Calculated properties

ZrTiN2 (Cm); LAK (remark: doubtful: it includes the strain energy of another functional's geometry); energy relative to the C2/m order: 4.563 meV/atom
Al2B3As5 (R3m); r2SCAN; computed band gap: 0.53 eV
SnSi3 (R3m), on the lattice of GeSi3; PBE; lowest optical phonon at the zone centre (negative if imaginary): 49.06 cm⁻¹
Sr2HfTiO6 (Fm-3m), (001) plane strained biaxially by +0.8%; PET-MAD-S 1.6 (machine-learned potential); energy relative to the unstrained cell: 1.918 meV/atom; mean in-plane stress, positive in tension: 2.937 GPa
Sc2GeSiO7 (Cm); PBE0; computed smallest direct gap: 7.274 eV
Th2Ga (I4/mcm); r2SCAN; computed band gap: 0.00 eV
rock-salt cadmium telluride (Fm-3m); PBE; volume: 29.2 Å³/atom; vs lab value: CdTe (F-43m): volume 34.01 Å³/atom (diffraction)
tetragonal BaFe2As2 (I4/mmm); PET-OMAD-S (machine-learned potential); volume: 18.9 Å³/atom; vs lab value: volume 20.43 Å³/atom (293 K, diffraction)